Within a learned potential, on a structure that the potential relaxed and DFT didn't, LaRhGe (space group Pnma) is found to have a MLIP-relaxed volume (no DFT relaxation) of 20.36 Å^3/atom, a formation energy from a machine-learning potential on its own relaxed structure without DFT relaxation of -0.902 eV per atom and a MLP-predicted formation energy with respect to competing phases for a structure relaxed by the MLP only, without DFT of 30 meV atom⁻¹.

ThSnF8 (space group Pm) was studied in HSE06, where its calculated minimum direct energy gap equals 6.58 eV.

A (0001)-oriented surface of Ti3Au2C2 (space group R-3m) was studied in r2SCAN+rVV10, where its surface formation energy equals 1.1 J/m^2.

NdTe2Se (space group Cmcm) was studied in optB86b-vdW, where its mean atomic volume equals 29 Å^3/atom. Measurements on it find a volume of 28.31 Å³/atom (diffraction).

a +1%-strained surface of NC–Si–Si–F dimers was studied in PBE, where its strain and steric energy penalty equals 0.36 eV per dimer and its ionization energy equals 7.61 eV.

A (010)-oriented surface of KLa2Th2Ni4 (space group Immm) (no spin) was studied in r2SCAN+rVV10, where its surface formation energy equals 0.3 J/m^2.

Within r2SCAN, BaSm2MgO5 (space group P4/mbm) is found to have a B0 of 128 GPa.

Within r2SCAN, a (321)-oriented surface of Th3P4 (space group I-43d) is found to have a surface formation energy of 1.3 J/m^2.